Measurements on unstrained Cs2LiYCl6 (Fm-3m) find a band gap of 7.5 eV (estimate from optical spectroscopy). At the r2SCAN meta-GGA level, CLYC (CLYC) (+1% uniaxial strain along [110]) shows a computed E_gap of 5.45 eV.

At the GGA-PBEsol level, WAl (Cmmm) shows a unit cell dimension a of 3.237 Å, a b-axis length of 4.349 Å, a unit cell dimension c of 4.284 Å, a density of 11.61 g/cm3 and an average distance from each atom to its closest neighbor of 2.685 Å.